First-principles data

hexagonal NaLiO (P6_3/mmc) by GW (G₀W₀@LDA) → calculated band-gap energy 5.25 eV
CdSnO2, sheet by GGA-PBE → average nearest-neighbor distance 2.180 Å, out-of-plane distance between the outermost atoms 2.439 Å, cell parameter a 4.417 Å, b lattice parameter 7.639 Å, avg. NN distance at the Cd site (4 neighbors) 2.245 Å
hexagonal lead sulphide (P6_3/mmc), started as NiAs type by r2SCAN+rVV10 → ρ_calc 7.470 g/cm^3, average nearest-neighbor distance 2.990 Å, cell parameter a 4.095 Å, c-axis lattice parameter 7.323 Å, minimum pair distance r_min around Pb sites 2.990 Å [experiment: PbS (Fm-3m): density 7.5 g/cm³ (300 K)]
Sn2WSiO8 (R3m), at 2 GPa by GGA-PBEsol → atomic volume 25.8 Å³/atom
tetragonal InSc2N3 (I4/mmm), on the lattice of YSc2N3 by PET-MAD-S 1.6 (machine-learned potential) → isotropic shear modulus μ (Hill approximation) 106.0 GPa, polycrystalline Young's modulus (Hill) 258.4 GPa, elastic constant C11 323.9 GPa, elastic constant C12 23.96 GPa, elastic constant C13 109.7 GPa, elastic constant C33 243.0 GPa
GeSSe, free-standing 2D crystal, -2.4% uniaxial strain in its plane, at right angles to a shortest lattice vector by CHGNet 0.3.0 (machine-learned potential) → lowest optical-branch frequency at the BZ center (negative for an imaginary mode) -38.42 1/cm
orthorhombic TaNb2CN2 (Immm), +1.5% uniaxial strain along [010], other dimensions held by GGA-PBEsol → density of states N(E) averaged over approximately E_F ± 0.2 eV 0.438 states/eV per atom, strain energy 5.279 meV/atom, uniaxial stress (tension positive) 10.38 GPa
WTeSe, free-standing 2D crystal, +0.75% biaxial strain in its plane by HSE03 → calculated E_g^dir 1.700 eV
trigonal Bi4SeS (P-3m1) by PBE+D3(BJ) → atomic volume 29.3 Å³/atom
ErVO4 (I-4m2), on the lattice of ErNbO4 by GGA-PBE → spin polarization around the Fermi energy -97.37 %, maximum site-projected spin moment 2.837 μB
trigonal Zn4S3Se (P3m1), +2% uniaxial strain along [0001] by DFT-LDA → mean ε_trans -0.481 %
tetragonal YSc2InN4 (I-4m2), +2.4% biaxial strain in the (110) plane, other dimensions held by GGA-PBE (remark: doubtful) → strain energy 18.15 meV/atom
trigonal Ga3Al3As2PSb3 (P31c) by SCAN (remark: doubtful: it includes the strain energy of another functional's geometry) → formation energy from the elements -0.31 eV atom⁻¹
tetragonal Sr2ZrNbO6 (P4/mmm) by GGA-PBEsol → formation energy from the elements -3.15 eV atom⁻¹
orthorhombic Ru2GeSi (Pmn2_1), +1% biaxial strain in the (001) plane, other dimensions held by MACE-MPA-0 (machine-learned potential) → strain energy 3.575 meV/atom, average in-plane stress (tensile positive) 3.889 GPa
trigonal TaW2Mo2C5 (P3m1), at 6 GPa by PET-OMat-S (machine-learned potential) → atomic volume 10.5 Å³/atom
monoclinic In3Al2GaP3As3 (Cm) by GGA-PBE → formation energy from the elements -0.36 eV atom⁻¹
rhombohedral molybdenum(IV) selenide by GFN1-xTB (tight binding) (remark: doubtful: it relaxed to a cell whose proportions differ from the given one's by over 8%) → calculated band-gap energy 1.00 eV [experiment: MoSe2 (R3m): optical gap 1.54 eV (nanostructure, 1 layer, photoluminescence)]
rhombohedral AuZn3 (R-3m) by r2SCAN meta-GGA → density of states N(E) averaged over approximately E_F ± 0.2 eV 0.257 states/eV per atom, average Fermi velocity 10.61 10⁵ m/s
H2PbAlO2F3 (P-1), +1.2% biaxial strain in the (001) plane by HSE06@PBE → calculated band-gap energy 5.85 eV
monoclinic W2SSe3 (C2/m) by r2SCAN+D3(BJ) (remark: doubtful) → electron effective mass m* 0.51 m_e
InPS4 (I-4) by HSE06@PBE → calculated E_g^dir 3.482 eV [experiment: band gap 3.44 eV]
rhombohedral FeCoSi4 (R-3m), +1.2% biaxial strain in the (0001) plane by GGA-PBEsol (remark: doubtful) → strain energy 2.818 meV/atom
monoclinic AgAlAs2P2 (C2), at 0.5 GPa by r2SCAN meta-GGA → calculated E_g^dir 1.442 eV